First-principles data

## Co3Ni5Ge4 [P3m1]
DFT-PBEsol results
average volume per atom: 11.3 Å^3/atom

## trigonal magnesium cadmium zinc selenide (MgCdZn4Se6) [P3m1]
DFT-PBEsol results
average volume per atom: 23.9 Å^3/atom

## GeTeF6 [R-3]
DFT-PBEsol results
average volume per atom: 19.7 Å^3/atom

## CdS [Cmcm]
vdW-DF-C09 results
average volume per atom: 21.0 Å^3/atom
measured: CdS (F-43m): volume 24.81 Å³/atom (diffraction)

## MgFePd6 [Fmm2]
DFT-r2SCAN results
average volume per atom: 14.8 Å^3/atom

## Hg3ZnS2Te2 [P3m1], -2.4% biaxial strain in the (0001) plane
SevenNet-l3i5+D3(BJ) (machine-learned potential) results
average volume per atom: 27.9 Å^3/atom

## Y6Cu6InGe2 [C2/m], at 15 GPa
PET-OMat-S (machine-learned potential) results
average volume per atom: 17.4 Å^3/atom

## hexagonal titanium chromium aluminum carbide (TiCr2AlC2) [P6_3/mmc], -2% uniaxial strain parallel to [0001]
DFT-PBEsol results
average volume per atom: 10.5 Å^3/atom

## tetragonal Au4Si3Sb [I4/mmm]
DFT-r2SCAN results
average volume per atom: 19.2 Å^3/atom

## monoclinic In2C3N6 [C2/m]
DFT-PBEsol results
average volume per atom: 11.4 Å^3/atom

## hexagonal gold copper iron oxide (AuCuFe2O4) [P-6m2], (0001) plane strained biaxially by -1.2%
SCAN+rVV10 results
average volume per atom: 11.4 Å^3/atom

## tetragonal Nb-Ni compound NbNi4 [I4/m]
DFT-r2SCAN results
average volume per atom: 11.8 Å^3/atom